Compound, Space group, System, Theory, Remark, Result, experiment
ordered Hf0.75Ti0.25S2, "P2/m, #10", -, PET-OMAD-S+D3(BJ) (machine-learned potential), -, softest optical mode frequency at q = 0 (negative if unstable) 36.19 cm^-1, -
GaAlBAs3, "P3m1, #156", biaxially strained by +0.8% in the (0001) plane, PBE, -, strain energy per atom 1.287 meV/atom; average in-plane stress (σ_xx + σ_yy)/2 (tensile > 0) 1.250 GPa, -
LaFeO3, Pm-3m, -, PBE+rVV10L, doubtful: it includes the strain energy of another functional's geometry, formation energy from the elements -2.46 eV per atom, LaFeO3 (Pnma): formation enthalpy -1374 kJ/mol (298 K)
ordered Ge0.25Si0.75O2, "Cmmm, #65", biaxially strained by +1.5% in the (010) plane, PBE, -, cell volume per atom 8.7 Å³/atom, -
ordered Ga0.5Al0.5N, "P4/mmm, #123", biaxially strained by -1.6% in the (001) plane, SCAN, -, strain energy per atom 7.443 meV/atom; average in-plane stress (σ_xx + σ_yy)/2 (tensile > 0) -8.707 GPa, -
CdSnSiGeO7, P1, +2.4% uniaxial strain along [010], HSE06@PBE, -, computed energy gap 4.07 eV, -
CaCoGeO4, Pnma, -, PBE+U, -, max. atomic spin moment m_s 2.730 Bohr magnetons, -
defect chalcopyrite zinc thiogallate, -, -, MACE-MPA-0+D3(BJ) (machine-learned potential), -, formation energy from the elements -0.84 eV per atom, -
Na4Mg2SeS3, P1, -, PBEsol, -, electron band mass 0.28 m_0, -
FePt2Ni, "P4/mmm, #123", -, PBE, -, D(E) averaged from about 0.2 eV below to about 0.2 eV above E_F 0.781 states/eV per atom; Fermi velocity averaged over the Fermi surface 3.674 10⁵ m/s; spin polarisation near the Fermi level -55.29 %; max. atomic spin moment m_s 3.254 Bohr magnetons, -
ordered PbS0.5Se0.5, "P21/m, #11", "ε_[001] = +1.2%, uniaxial", MACE-MPA-0 (machine-learned potential), -, cell volume per atom 28.8 Å³/atom, -
Ni3Sb, "R-3m, #166", -, r²SCAN+rVV10, -, net spin moment 0.28 μ_B/atom, -